DFT results

Task: estimate the GGA-PBEsol result for ordered K0.5Na0.5CuTe [P-3m1] (remark: without LO-TO splitting).
Answer: highest-frequency Γ mode without LO–TO splitting 190 cm-1

Task: estimate the PET-OMat-S (machine-learned potential) result for CaAuZn3 [I4mm] (remark: without LO-TO splitting).
Answer: highest-frequency Γ mode without LO–TO splitting 191 cm-1

Q: What does HSE give for Cs4SiGeS6 [Cm] (at 8 GPa) (remark: without LO-TO splitting)?
A: The highest-frequency Γ mode without LO–TO splitting is 625 cm-1.

Task: estimate the MACE-MPA-0 (machine-learned potential) result for BaAl2As2 [R-3m] (remark: without LO-TO splitting).
Answer: highest-frequency Γ mode without LO–TO splitting 386 cm-1

Q: What does SevenNet-0 (machine-learned potential) give for Mo3Ru2Ni [P-6m2] (remark: without LO-TO splitting)?
A: The highest-frequency Γ mode without LO–TO splitting is 219 cm-1.

Task: estimate the CHGNet 0.3.0 (machine-learned potential) result for Au2CrO2 [P-3m1] (under biaxial strain of -0.5% in the (0001) plane) (remark: without LO-TO splitting).
Answer: highest-frequency Γ mode without LO–TO splitting 471 cm-1

Q: What does GGA-PBEsol give for Ga5N2As3 [R3m] (at a pressure of 3 GPa) (remark: without LO-TO splitting)?
A: The highest-frequency Γ mode without LO–TO splitting is 615 cm-1.

Q: What does HSE give for β-cristobalite silicon(IV) oxide [I-42d] (remark: without LO-TO splitting)?
A: The highest-frequency Γ mode without LO–TO splitting is 1154 cm-1.
Experimentally, SiO2 (rutile (stishovite), P42/mnm) has a highest zone-centre phonon of 967 cm⁻¹ (Raman scattering).

Task: estimate the GGA-PBEsol result for YAP (yttrium monoaluminate) (remark: without LO-TO splitting).
Answer: highest-frequency Γ mode without LO–TO splitting 716 cm-1

Task: estimate the MACE-MPA-0 (machine-learned potential) result for ordered Cd0.5Zn0.5Te [P-4m2] (remark: without LO-TO splitting).
Answer: highest-frequency Γ mode without LO–TO splitting 170 cm-1

Q: What does HSE give for Ca4AsSbO [I4mm] (remark: without LO-TO splitting)?
A: The highest-frequency Γ mode without LO–TO splitting is 371 cm-1.

Q: What does N12 give for dipotassium monoxide [P4_2/mnm] (remark: without LO-TO splitting)?
A: The highest-frequency Γ mode without LO–TO splitting is 274 cm-1.

Task: estimate the rVV10 result for Hf2ZrS3Te3 [P3m1] (remark: without LO-TO splitting).
Answer: highest-frequency Γ mode without LO–TO splitting 290 cm-1

Task: estimate the r²SCAN+rVV10 result for ordered Ge0.5Sn0.5SSe [Pm] (cell parameters taken from HfSnS2Se2) (remark: without LO-TO splitting).
Answer: highest-frequency Γ mode without LO–TO splitting 320 cm-1

Q: What does r²SCAN give for Nb5Ni [Cmmm] (under biaxial strain of -2% in the (001) plane) (remark: without LO-TO splitting)?
A: The highest-frequency Γ mode without LO–TO splitting is 251 cm-1.

Task: estimate the MACE-MPA-0 (machine-learned potential) result for Cu2CdSnSTe3 [Cm] (at a pressure of 2 GPa) (remark: without LO-TO splitting).
Answer: highest-frequency Γ mode without LO–TO splitting 285 cm-1

Q: What does GGA-PBEsol give for Cd3Hg3Se2Te4 [Cm] (uniaxial ε_[010] = +2.4%, ε_⊥ = 0) (remark: without LO-TO splitting)?
A: The highest-frequency Γ mode without LO–TO splitting is 168 cm-1.

Q: What does GGA-PBEsol give for InAl3P3N [P3m1] (remark: without LO-TO splitting)?
A: The highest-frequency Γ mode without LO–TO splitting is 692 cm-1.

Task: estimate the r²SCAN result for KInC2O6 [R-3] (under biaxial strain of -0.8% in the (0001) plane) (remark: without LO-TO splitting).
Answer: highest-frequency Γ mode without LO–TO splitting 1418 cm-1

Q: What does PET-OMat-S (machine-learned potential) give for Nb2TaMo2 [I4/mmm] (remark: without LO-TO splitting)?
A: The highest-frequency Γ mode without LO–TO splitting is 233 cm-1.

Q: What does GGA-PBEsol give for LuAgF4 [P4/mmm] (remark: without LO-TO splitting)?
A: The highest-frequency Γ mode without LO–TO splitting is 426 cm-1.

Q: What does optB88-vdW give for Au3TaSeTe3 [R3m] (remark: without LO-TO splitting)?
A: The highest-frequency Γ mode without LO–TO splitting is 229 cm-1.

Task: estimate the GGA-PBEsol result for LaCu4In [F-43m] (remark: without LO-TO splitting).
Answer: highest-frequency Γ mode without LO–TO splitting 228 cm-1

Task: estimate the MACE-MPA-0 (machine-learned potential) result for TaPd2In [P4/mmm] (remark: without LO-TO splitting).
Answer: highest-frequency Γ mode without LO–TO splitting 158 cm-1